DFT results

Ge3SSeTe (P3m1, trigonal)
functional: PET-MAD-S 1.6 (machine-learned potential)
remark: doubtful: it relaxed to a cell whose proportions differ from the given one's by over 8%; without LO-TO splitting
highest zone-center phonon: 245 cm⁻¹

Sn<sub>4</sub>Cu<sub>3</sub>Au (Pmma), -1% biaxial strain in the (001) plane
functional: r2SCAN
density of states within about 0.4 eV of the Fermi level: 0.320 states/eV per atom
energy relative to the unstrained cell: 2.009 meV/atom
mean in-plane stress, positive in tension: -1.380 GPa

ScTe (P6<sub>3</sub>/mmc)
functional: PBEsol
lattice constant a: 4.066 Å
lattice constant c: 13.64 Å
density: 5.869 g/cm³
mean distance to the nearest neighbour: 2.877 Å
measured: a = 4.097, c = 13.602 Å (293 K, diffraction); ScTe (hexagonal, P63/mmc): density 5.65 g/cm³ (298 K)

K2CdH2Br2 (P4/mmm)
functional: r²SCAN+D3(BJ)
volume: 25.1 Å³ per atom

PtPdGeSi (Pm), -1% biaxial strain in the (001) plane
functional: PET-OMAD-S (machine-learned potential)
energy relative to the unstrained cell: 2.065 meV/atom
mean in-plane stress, positive in tension: -2.152 GPa

Ni<sub>2</sub>PtFe (P2/m), +0.75% biaxial strain in the (010) plane
functional: PBEsol
volume: 12.0 Å³ per atom

Ti<sub>2</sub>SiGeO<sub>8</sub> (Immm), +1.5% biaxial strain in the (001) plane, other dimensions held
functional: HSE06
theoretical band gap: 2.75 eV

Nb<sub>2</sub>ZrHfSi<sub>4</sub> (Pmmm), at 6 GPa
functional: PBE
density of states within about 0.2 eV of the Fermi level: 0.490 states/eV per atom